Calculated properties

We ran r²SCAN on GaBP2 (No. 156) and found that its hole mass (harmonic mean over directions) is 0.320 m_e. Experimentally, InP (F-43m) has a hole mass of 0.4 m_e (averaged). When zinc-blende InP (F-43m) is calculated with PBEsol+D3(BJ), the hole mass (harmonic mean over directions) is 0.130 m_e. Experimentally, ZnO (P63mc) has a hole mass of 0.59 m_e (wurtzite). We ran GLLB-SC on ZnO and found that its hole mass (harmonic mean over directions) is 0.578 m_e. We ran r²SCAN on NaTaN2 (No. 166) (biaxial ε∥ = -2.4%, (11-20) plane) and found that its hole mass (harmonic mean over directions) is 0.359 m_e, its energy relative to the unstrained cell is 15.94 meV/atom and its mean in-plane stress, positive in tension is -9.217 GPa. We ran r²SCAN on delafossite LaCuO2 (R-3m) (remark: doubtful) and found that its hole mass (harmonic mean over directions) is 2.037 m_e. When Ruddlesden-Popper Ba2SnO4 (No. 139) (external pressure of 4.5 GPa) is calculated with PBEsol, the hole mass (harmonic mean over directions) is 1.505 m_e. We ran LDA on zinc blende AlP (No. 216) (+1.6% strain applied along the [001] axis) and found that its hole mass (harmonic mean over directions) is 0.345 m_e, its energy relative to the unstrained cell is 1.369 meV/atom and its uniaxial stress, positive in tension is 1.425 GPa. When ceria (CeO2) (external pressure of 10 GPa) is calculated with r²SCAN, the hole mass (harmonic mean over directions) is 1.321 m_e. We ran WC on AlN (biaxial ε∥ = -1%, (0001) plane) and found that its hole mass (harmonic mean over directions) is 0.769 m_e. When CdGa2S4 (I-4) is measured, the hole mass is 0.59 m_e (single crystal, 10 K, analysis of measured exciton spectra). We ran PBEsol on defect chalcopyrite CdGa2S4 (I-4) and found that its hole mass (harmonic mean over directions) is 0.471 m_e, its shear modulus (Hill average) is 22.81 GPa, its Young's modulus (Hill average) is 57.77 GPa, its elastic constant C11 is 60.14 GPa and its elastic constant C12 is 27.10 GPa. When NaNCO (No. 160) (biaxial ε∥ = +0.5%, (0001) plane) is calculated with LDA, the hole mass (harmonic mean over directions) is 2.240 m_e. When 2H-SnS2 is calculated with LDA (VWN), the hole mass (harmonic mean over directions) is 0.617 m_e. We ran PBE+D3 on InGa2AlP4 (P-4m2) and found that its hole mass (harmonic mean over directions) is 0.227 m_e. We ran r²SCAN on LiPN2 (No. 122) (external pressure of 5 GPa) and found that its hole mass (harmonic mean over directions) is 1.222 m_e. When SnSi5 (No. 119) is calculated with LDA (remark: doubtful: the gap is so narrow that the bands may be inverted), the hole mass (harmonic mean over directions) is 0.193 m_e. When CuRhO2 (No. 166) (same cell size and shape as CuAlO2) is calculated with r²SCAN (remark: doubtful), the hole mass (harmonic mean over directions) is 2.286 m_e. We ran PBEsol on AlB2N3 (No. 119) (ε_biax = +1.6% in the (001) plane, all other strains zero) (remark: doubtful) and found that its hole mass (harmonic mean over directions) is 0.786 m_e. When CsCaH3 (No. 221) is calculated with GLLB-SC (remark: doubtful), the hole mass (harmonic mean over directions) is 1.078 m_e. We ran LDA on orthorhombic FeS2 (external pressure of 10 GPa) and found that its hole mass (harmonic mean over directions) is 0.634 m_e. When B3P2N (No. 44) is calculated with GFN1-xTB (tight binding), the hole mass (harmonic mean over directions) is 0.318 m_e, the shear modulus (Hill average) is 169.3 GPa, the Young's modulus (Hill average) is 399.4 GPa, the highest zone-centre vibration of the computed cell is 914.0 cm⁻¹, the energy of mixing from BP and BN in the F-43m structure is 272.1 meV/atom and the Poisson's ratio (Hill average) is 0.180. We ran PBE on Au2S (Pn-3m) and found that its hole mass (harmonic mean over directions) is 0.526 m_e. When unstrained GaP (F-43m) is measured, the hole mass is 0.67 m_e (300 K), the shear modulus is 56.5 GPa and the Young's modulus is 140 GPa. When unstrained GaP (zincblende, F-43m) is measured, the Poisson's ratio is 0.307. We ran PBEsol on GaP (biaxial ε∥ = +1%, (001) plane) and found that its hole mass (harmonic mean over directions) is 0.199 m_e, its shear modulus (Hill average) is 52.52 GPa, its Young's modulus (Hill average) is 129.6 GPa, its energy relative to the unstrained cell is 1.653 meV/atom and its Poisson's ratio (Hill average) is 0.234. When CaCN2 (No. 166) (biaxial ε∥ = +0.8%, (0001) plane) is calculated with GLLB-SC, the hole mass (harmonic mean over directions) is 1.480 m_e. When GaAl2PN2 (No. 8) is calculated with r²SCAN, the hole mass (harmonic mean over directions) is 0.378 m_e.